Simulation summary

Calculations on CsRbHOCl (P1) with DFT (r2SCAN) (remark: doubtful) yield a harmonic average of the effective mass of holes over crystal directions of 2.238 m₀.
Calculations on the Zr-Zn compound ZrZn$_2$ (P6$_3$/mmc) with PET-OMAD-S (machine-learned potential) yield a volume per atom of 17 A^3/atom. As measured, ZrZn2 (Fd-3m) has a volume of 16.86 Å³/atom (diffraction).
Calculations on zinc selenide (ZnSe) (at 0.5 GPa) with DFT (PBEsol) (remark: doubtful) yield an average high-frequency dielectric constant of 7.416 and an isotropically averaged refractive index n(λ → ∞) of 2.723. Experiment gives ZnSe (F-43m) at ambient pressure a refractive index of 2.61 (at 600 nm). Experiment gives ZnSe (cubic, F-43m) at ambient pressure an electronic permittivity of 5.9.
With hybrid DFT (HSE06), we obtain for sodium lanthanum lithium chloride (NaLaLi$_2$Cl$_6$) (R3) a shear modulus (VRH average) of 8.83 GPa, a Hill Young's modulus E$_H$ of 22.76 GPa, a C$_{11}$ of 35.97 GPa, a C$_{12}$ of 17.63 GPa, a C$_{13}$ of 8.82 GPa and a C$_{33}$ of 24.61 GPa.
With hybrid DFT (HSE06), we obtain for Mg2SiO4 (Fd-3m) (-3.6% biaxial strain in the (001) plane, other dimensions held) a calculated smallest direct gap of 7.760 eV. When unstrained Mg2SiO4 (forsterite, Pnma) is measured, the band gap is 8.4 eV (single crystal).
Calculations on strontium calcium fluoride (Sr$_2$CaF$_6$) (Immm) with HSE06+BSE yield an exciton binding energy (lowest direct state) of 1.364 eV, a lowest bright exciton energy of 7.798 eV and a refractive index at 589 nm including excitonic effects of 1.551.
With DFT (r2SCAN), we obtain for Cs2HfBr5I (I4mm) (-2% uniaxial strain along [110]) a unit-cell edge length a of 7.841 angstrom, a length of lattice vector c of 11.21 angstrom, a density of 4.679 g/cm³, a mean nearest-neighbour (NN) spacing of 2.932 angstrom, a shortest Hf–neighbor distance in the first coordination shell of 2.608 angstrom and a largest Hf–ligand distance in the first coordination shell of 2.878 angstrom.
With PET-OMAD-S (machine-learned potential), we obtain for LiCa2NTe (P4/mmm) a bulk modulus K of 56 GPa.
Calculations on the Mn-Ga-Sn compound MnGa$_2$Sn$_6$ (P$\bar{6}$2m) with HSE12 (remark: not the ground state) yield a calculated bandgap energy of 0.0 eV.
With DFT (PBEsol), we obtain for potassium mercury aluminum sulfide (KHg$_2$AlS$_4$) (I222) (at 0.5 GPa) (remark: without LO-TO splitting) a highest optical phonon frequency at Γ of 434 cm⁻¹.
With hybrid DFT (HSE06), we obtain for the Mg-Ta-Ir-Zn compound MgTaIrZn (F$\bar{4}$3m) a calculated smallest direct gap of 1.265 eV and a harmonic average of the effective mass of holes over crystal directions of 0.522 m₀.
Calculations on strontium ruthenium iridium selenide (SrRuIrSe$_6$) (P312) with DFT (r2SCAN) yield an enthalpy of formation of -0.6 eV per atom.